{"compound": "PbSe2Zn", "space_group": "No. 8", "method": "HSE", "V/N [A^3/atom]": 30}
{"compound": "As2Ga3N", "space_group": "No. 156", "system": "+2.4% equibiaxial strain in (10-10), other strain components zero", "method": "GGA-PBEsol", "electronic density of states near the Fermi level (within about 0.2 eV) [states/eV per atom]": 0.106, "energy difference ΔE with respect to the unstrained lattice [meV atom⁻¹]": 12.58, "average in-plane stress (tensile positive) [GPa]": 4.255}
{"compound": "K4IClBr2", "space_group": "I-4", "system": "+1.5% biaxial strain in the (001) plane", "method": "HSEsol", "computed direct band gap [eV]": 4.978}
{"compound": "TiRuTe", "space_group": "F-43m", "system": "on the lattice of ZrRuTe", "method": "GW (G0W0 from PBEsol)", "computed VBM–CBM gap [eV]": 0.5}
{"compound": "BaCdPt4", "space_group": "No. 216", "system": "-2% equibiaxial strain in (001)", "method": "PET-MAD-S 1.6 (machine-learned potential)", "remark": "without LO-TO splitting", "highest-frequency Γ mode without LO–TO splitting [1/cm]": 208}
{"compound": "O2Pb", "space_group": "No. 12", "system": "under uniaxial strain of +3% in the [010] direction, other dimensions fixed", "method": "r²SCAN", "mean NN distance [angstrom]": 2.165, "minimum first-shell distance around Pb [angstrom]": 2.140, "maximum first-shell bond length around lead [angstrom]": 2.223}
{"compound": "Al3In5", "space_group": "No. 38", "method": "GGA-PBEsol", "remark": "doubtful: the cell and its end members may not have kept one structure", "mixing enthalpy (reference states: Al and In, both in space group P63/mmc) [meV atom⁻¹]": 136.3}
{"compound": "AgCu4Li5", "space_group": "No. 65", "system": "under uniaxial strain of -2.25% in the [100] direction, other dimensions fixed", "method": "GGA-PBEsol", "remark": "without LO-TO splitting", "highest-frequency Γ mode without LO–TO splitting [1/cm]": 461}
{"compound": "Hg2Na2SeTe", "space_group": "No. 12", "method": "r²SCAN", "computed VBM–CBM gap [eV]": 1.3}
{"compound": "GeHfPdSi", "space_group": "No. 31", "method": "r2SCAN+D3(BJ)-ATM", "enthalpy of formation [eV per atom]": -0.4}
{"compound": "Mg2P2Sr", "space_group": "No. 164", "method": "r²SCAN", "V/N [A^3/atom]": 23}
{"compound": "AlCoSb", "space_group": "No. 216", "method": "optPBE-vdW", "remark": "without LO-TO splitting", "highest-frequency Γ mode without LO–TO splitting [1/cm]": 243}
{"compound": "Al3As6Ga4P", "space_group": "No. 160", "system": "uniaxial strain ∥ [0001]: -1.5%", "method": "GGA-PBEsol", "remark": "without LO-TO splitting", "highest-frequency Γ mode without LO–TO splitting [1/cm]": 406}
{"compound": "Ba3Ca3O18Sr2Ta4", "space_group": "No. 174", "method": "r²SCAN", "V/N [A^3/atom]": 16}
{"compound": "Sc2O2Se", "space_group": "P-3m1", "system": "-2% uniaxial strain along [0001]", "method": "r²SCAN", "computed direct band gap [eV]": 2.557}
{"compound": "As3BGa2InP", "space_group": "No. 8", "method": "PET-OMat-S (machine-learned potential)", "G_Hill [GPa]": 38.46, "E_VRH [GPa]": 96.64, "ω_max(Γ) of the simulation cell [1/cm]": 587.3, "E_mix (ref. InGa2BAs4 and InGa2BP4, both Cm) [meV atom⁻¹]": 10.73, "Poisson's ratio (Hill)": 0.257, "Vickers hardness HV from an empirical formula [GPa]": 5.807}
{"compound": "Hf3N4W", "space_group": "No. 65", "method": "GGA-PBEsol", "enthalpy of formation [eV per atom]": -1.4}
{"compound": "Au2InSb2Sn", "space_group": "No. 160", "method": "rev-vdW-DF2", "electronic density of states near the Fermi level (within about 0.2 eV) [states/eV per atom]": 0.467}
{"compound": "Ni2Si2Ti", "space_group": "No. 139", "method": "rev-vdW-DF2+SOC", "electronic density of states near the Fermi level (within about 0.2 eV) [states/eV per atom]": 0.777}
{"compound": "CGaNb2 MAX phase", "space_group": "No. 194", "method": "r²SCAN", "lattice parameter a [angstrom]": 3.138, "lattice constant c [angstrom]": 13.55, "density [g/cc]": 7.690, "mean NN distance [angstrom]": 2.345, "minimum first-shell distance around Nb [angstrom]": 2.186, "maximum first-shell bond length around niobium [angstrom]": 2.186, "expt.": "a = 3.13, c = 13.56 Å (powder), density = 7.73 g/cm³"}
{"compound": "Cu3Y2Zn", "space_group": "No. 166", "method": "MACE-MPA-0 (machine-learned potential)", "remark": "without LO-TO splitting", "highest-frequency Γ mode without LO–TO splitting [1/cm]": 177}
{"compound": "cubic FeO3Sr", "system": "under uniaxial strain of +4.5% in the [001] direction, other dimensions fixed", "method": "HSE", "computed VBM–CBM gap [eV]": 0.0, "expt.": "FeO3Sr (Pm-3m): band gap = 0.0 eV (film, ellipsometry)"}
{"compound": "Co4NiTa", "space_group": "No. 216", "method": "optB86b-vdW", "net magnetization [Bohr magnetons per atom]": 0.6}
{"compound": "Y3O4I", "space_group": "P4/mmm", "method": "LDA", "hole eff. mass (directional harmonic avg.) [m_e]": 1.125}